First-principles data

Li2BiAsF12 [P-1]; r²SCAN+SOC (remark: doubtful: it includes the strain energy of another functional's geometry); E_f: -2.4 eV atom⁻¹
La2ScAlO6 [R-3], +2% biaxial strain in the (0001) plane, other dimensions held; PET-OMat-S (machine-learned potential); total energy per atom referenced to zero strain: 12.14 meV per atom; average in-plane stress (tensile positive): 7.517 GPa
Rb2Mg2SbBi [P4mm, tetragonal], in the K2Mg2SbBi lattice; DFT-PBE (remark: without LO-TO splitting); highest optical phonon frequency at Γ: 254 1/cm
C15 Co2Hf, ferromagnetic configuration; DFT-PBEsol (remark: doubtful: it includes the strain energy of another functional's geometry); E_f: -0.4 eV atom⁻¹ [measured: Co2Hf (Fd-3m): formation enthalpy -118.2 kJ/mol (298 K, direct synthesis calorimetry)]
GaAs (gallium(III) arsenide) [P63/mmc, hexagonal]; PET-OMat-S (machine-learned potential); G_VRH: 11.59 GPa; isotropic Young's modulus in the Voigt–Reuss–Hill (VRH) scheme: 33.05 GPa; energy difference ΔE with respect to the wurtzite phase: 328.2 meV per atom; Poisson's ratio (Voigt–Reuss–Hill average): 0.425; polycrystalline longitudinal sound velocity: 3.827 km/s; isotropic aggregate VS: 1.378 km/s [measured: GaAs (F-43m): Young's modulus 117 GPa, longitudinal speed of sound 5.12 km/s, transverse speed of sound 3.35 km/s (single crystal, 300 K, piezoelectrically active shear mode); GaAs (sphalerite, F-43m): Poisson's ratio 0.29; GaAs (zincblende, F-43m): shear modulus 48.8 GPa (isotropic polycrystal average)]
Ru-Al compound Ru3Al [Fm-3m, cubic], in the Cu3Al lattice; DFT (LDA); ⟨dNN⟩: 2.473 angstrom; mean bond length between the Ru site and its 8 nearest neighbours: 2.473 angstrom
ordered LiMg0.5Cd0.5 [Fm-3m, cubic]; DFT (LDA); E_f: -0.2 eV atom⁻¹
Pd-Mn compound PdMn [P4/mmm, tetragonal]; LAK (remark: doubtful: it includes the strain energy of another functional's geometry); E_f: -0.3 eV atom⁻¹
lithium magnesium arsenide (LiMgAs) [Pnma, orthorhombic]; HSE06@PBE; computed band gap Eg: 2.0 eV
GeSi2O6 [C222, orthorhombic], +2.4% biaxial strain in (001), no Poisson relaxation; HSE06@PBE; computed direct gap Eg,dir: 6.331 eV
AgCuAl2 [P-6m2]; PET-OMat-S (machine-learned potential) (remark: without LO-TO splitting); highest optical phonon frequency at Γ: 280 1/cm
RbInS2 [I-42d], at 4.5 GPa; DFT (LDA); effective mass of electrons: 0.29 m_0
β-SnSe [Cmcm], -1% uniaxial strain along [100]; DFT (LDA); total energy per atom referenced to zero strain: 0.547 meV per atom; axial stress under uniaxial loading (tensile positive): -0.691 GPa
Cu3In2GaSe6 [P-4m2]; SevenNet-0 (machine-learned potential); G_VRH: 16.20 GPa; isotropic Young's modulus in the Voigt–Reuss–Hill (VRH) scheme: 44.02 GPa; stiffness matrix element C11: 80.57 GPa; stiffness matrix element C12: 31.87 GPa; stiffness matrix element C13: 43.95 GPa; stiffness matrix element C33: 66.22 GPa
niobium nitride (Nb5N6) [P63/mcm, hexagonal]; rev-vdW-DF2 (remark: doubtful: it includes the strain energy of another functional's geometry); E_f: -1.3 eV atom⁻¹
Ag2GeS3 [Cc, monoclinic]; DFT-PBE; E_f: -0.2 eV atom⁻¹ [measured: Ag2GeS3 (Cmc21): formation enthalpy -198 kJ/mol (298 K, EMF)]
Mn-Co compound Mn2Co [Fmmm, orthorhombic]; PET-OMat-S (machine-learned potential); wavenumber of the lowest-lying optical phonon at the Brillouin zone centre (negative if imaginary): 77.93 1/cm
ordered MgS0.25Se0.5Te0.25 [Cm, monoclinic]; HSE03; computed band gap Eg: 2.7 eV
wurtzite zinc(II) selenide [P63mc, hexagonal]; DFT-HSE06; computed direct gap Eg,dir: 2.497 eV [measured: band gap 2.8 eV (wurtzite, 0 K, direct)]
KCdSb [P4/nmm]; vdW-DF-cx; V/N: 32 Å³/atom
NbTi4C2N3 [R3m, rhombohedral]; DFT-PBEsol; V/N: 10 Å³/atom
palladium chromium oxide (PdCrO2) [C2/m, monoclinic]; SCAN (remark: doubtful: it includes the strain energy of another functional's geometry); E_f: -1.8 eV atom⁻¹
V5P4Br4 [Cm, monoclinic], -1% equibiaxial strain in (001); MACE-MPA-0 (machine-learned potential); V/N: 20 Å³/atom
ordered Sc0.625Al0.375N [R-3m, rhombohedral]; PET-MAD-S 1.6 (machine-learned potential); V/N: 10 Å³/atom